Simulation summary

Formula, Space group, expt., Theory, Mean atomic volume [Å³ per atom]
Ba2GdInTe5, Cmc21, "volume = 35.32 Å³/atom (153 K, diffraction)", r2SCAN, 37.4
rock-salt rubidium bromide, -, volume = 40.65 Å³/atom (diffraction), revTPSS, 42.9
cubic potassium metaniobate, -, KNbO3 (P4mm): volume = 12.98 Å³/atom (diffraction), rev-vdW-DF2, 12.9
rock-salt potassium hydride, -, volume = 23.15 Å³/atom (diffraction), B3LYP, 23.2
ReSi (rhenium monosilicide), P213, volume = 13.61 Å³/atom (diffraction), rev-vdW-DF2, 13.7
NaV2O4, C2/c, "volume = 11.58 Å³/atom (293 K, diffraction)", vdW-DF-cx, 11.2
α-Zr, P63/mmc, volume = 23.28 Å³/atom (diffraction), vdW-DF-cx, 22.6
Rh2TiSn, I4/mmm, -, B3LYP, 16.0
NdPt2, Fd-3m, volume = 18.98 Å³/atom (diffraction), r2SCAN, 19.4
C15 HfCo2, Fd-3m, volume = 13.68 Å³/atom (diffraction), LAK, 14.5
Mg2Pb, Fm-3m, volume = 26.62 Å³/atom (diffraction), r2SCAN, 26.4
Li2BeF4 (dilithium tetrafluoroberyllate), R-3, volume = 10.82 Å³/atom (diffraction), "PET-OMATPES (a learned potential that was trained on r2SCAN), at its own relaxed structure and not DFT's", 10.6
Tl2Cu2SnS4, Ibam, "volume = 22.58 Å³/atom (175 K, diffraction)", SCAN, 22.8
Ag2In2GeSe6, Cc, volume = 25.76 Å³/atom (diffraction), vdW-DF3-opt2, 26.2
KSb, P21/c, volume = 37.39 Å³/atom (diffraction), r2SCAN+D4, 37.9
Be2SiO4, R-3, volume = 8.85 Å³/atom (diffraction), "r2SCAN, at 300 K with vibrations", 8.9